Calculated properties

At the r2SCAN meta-GGA level, In5N4P (R3m) shows a volume of 17.4 Å³ per atom. At the DD-PBE0 level, YLiO2 (P4/nmm) shows a theoretical electronic band gap of 3.68 eV. According to PET-OMat-S (machine-learned potential), La2SiO5 (C2/c) (-3% biaxial strain in the (001) plane) has a strain energy E_s of 13.16 meV atom⁻¹ and an average in-plane stress (σ_xx + σ_yy)/2 (tensile > 0) of -4.027 GPa. At the HSE06 hybrid DFT level, TiTa2C (Cmmm) (on the lattice of ZrTa2C) shows a near-Fermi-level density of states (DOS, window half-width ≈ 0.2 eV) of 0.447 states/eV per atom and a ⟨v_F⟩ of 4.681 10⁵ m/s. At the vdW-DF3-opt2 level, TiTaGe2Si2 (F222) shows a theoretical electronic band gap of 0.00 eV. At the r2SCAN meta-GGA level, Al3Cu3MoNb (Pmm2) (uniaxially strained by +2.4% along [001]) shows a volume of 14.3 Å³ per atom. At the TM level, W5Mo4 (C2/m) ((001) plane strained biaxially by -2%) shows a near-Fermi-level density of states (DOS, window half-width ≈ 0.2 eV) of 0.501 states/eV per atom. At the HSE06+D3 level, AlGa3Te3Se (Cm) shows a minimum first-shell coordination distance d_min of Ga of 2.442 Å and a longest Ga–neighbour distance in the first coordination sphere of 2.646 Å. At the DFT (PBEsol) level, AgScCs2H6 (Fm-3m) (remark: doubtful) shows a harmonic mean of the directional hole effective masses of 0.966 m_e. According to PET-OMat-S (machine-learned potential), ScGe3 (P63/mmc) has a single-crystal elastic constant C11 of 125.9 GPa, a single-crystal elastic constant C12 of 67.13 GPa, a single-crystal elastic constant C13 of 41.92 GPa, a single-crystal elastic constant C33 of 80.97 GPa and a single-crystal elastic constant C44 of -0.24 GPa. According to rVV10, C8H18N2O4 (C2/m) has a theoretical electronic band gap of 4.79 eV. At the vdW-DF-cx level, PdHfSc2 (P4/mmm) shows a theoretical electronic band gap of 0.00 eV. At the HSE06 hybrid DFT level, MnCN2 (P63/mmc) (remark: not the ground state) shows a harmonic mean of the directional hole effective masses of 0.861 m_e, a G_Hill of 31.17 GPa, an E_Hill of 84.87 GPa, a single-crystal elastic constant C11 of 133.6 GPa, a single-crystal elastic constant C12 of 55.32 GPa and a single-crystal elastic constant C13 of 73.85 GPa. At the DFT (PBEsol) level, calcite-type AlBO3 shows an onset of the high-absorption region (α ≥ 10/μm) of 7.088 eV, a 589 nm reflectivity of 8.597 %, a refractive index at 589 nm of 1.830 and an extinction coefficient at 589 nm of 0.000. According to r2SCAN meta-GGA, Na2SiMoN4 (I-4) (+4.5% biaxial strain in the (001) plane, other dimensions held) (remark: doubtful) has a harmonic mean of the directional hole effective masses of 1.824 m_e. At the r2SCAN meta-GGA level, double perovskite La2MgGeO6 ((0001) plane strained biaxially by -3%) shows a volume of 11.2 Å³ per atom. According to SOGGA11, Sc4P3Bi (Pm-3m) (in the Y4P3Bi lattice) has a compression modulus of 38 GPa. According to r2SCAN meta-GGA, CuTlBrI (P3m1) has a volume of 35.6 Å³ per atom. At the EAM (force field) level, sigma-phase AlTa2 ((001) plane strained biaxially by +1.2%) shows a volume of 18.4 Å³ per atom. According to r²SCAN+D3(BJ)-ATM, C6H11NSe5 (P1) (under 8 GPa pressure) has a volume of 9.9 Å³ per atom. At the r²SCANh level, C10H12N2O8S2 (P-1) shows a theoretical direct band gap of 4.785 eV. According to PET-OMat-S (machine-learned potential), GaIr2Fe4Ge (P-4m2) has a volume of 13.1 Å³ per atom. According to r2SCAN meta-GGA, ordered Ag2Si0.5Ge0.5S3 (P1) (uniaxially strained by +1% along [100]) has a strain energy E_s of 0.302 meV atom⁻¹ and a uniaxial stress (tension positive) of 0.487 GPa. According to M06-HF, In6P3AsSb2 (P3m1) (+2% [0001] uniaxial strain, lateral dimensions fixed) has a theoretical direct band gap of 4.037 eV. According to HSE06 hybrid DFT, ordered Sr2Cu3Al0.5Ga0.5 (Fmm2) has an enthalpy of formation of -0.11 eV atom⁻¹. At the SevenNet-0 (machine-learned potential) level, Ti4PbSn (P-6m2) shows a G_Hill of 22.36 GPa, an E_Hill of 62.64 GPa, a single-crystal elastic constant C11 of 153.2 GPa, a single-crystal elastic constant C12 of 110.0 GPa, a single-crystal elastic constant C13 of 60.00 GPa and a single-crystal elastic constant C33 of 180.9 GPa. According to HSE06 hybrid DFT, SnCoCuSe4 (Imma) has a theoretical direct band gap of 0.637 eV. According to PET-MAD-S 1.6 (machine-learned potential), ordered Hg0.4Zn0.6Te (R3m) has a G_Hill of 18.89 GPa, an E_Hill of 49.46 GPa, a single-crystal elastic constant C11 of 70.17 GPa, a single-crystal elastic constant C12 of 29.20 GPa, a single-crystal elastic constant C13 of 26.83 GPa and a single-crystal elastic constant C33 of 84.14 GPa. According to SCAN+rVV10, ordered HfSe0.5Te0.25S1.25 (Cm) has an electron effective mass of 0.42 m_e. At the vdW-DF-C09 level, MgPb2NSb (P4/mmm) shows a near-Fermi-level density of states (DOS, window half-width ≈ 0.2 eV) of 0.346 states/eV per atom. According to N12, SiC (P-4m2) ((001) plane strained biaxially by -1%) has a volume of 9.8 Å³ per atom. Experimentally, unstrained SiC (R3m) has a volume of 10.36 Å³/atom (diffraction). According to r2SCAN meta-GGA, AlNb3N (Cmcm) (in the Nb3GaN lattice) has a near-Fermi-level density of states (DOS, window half-width ≈ 0.2 eV) of 0.503 states/eV per atom, a G_Hill of 102.4 GPa, an E_Hill of 265.8 GPa, a Poisson's ratio (Voigt–Reuss–Hill average) of 0.298, an isotropic aggregate V_P of 6.971 km/s and an aggregate shear-wave velocity V_S of 3.742 km/s.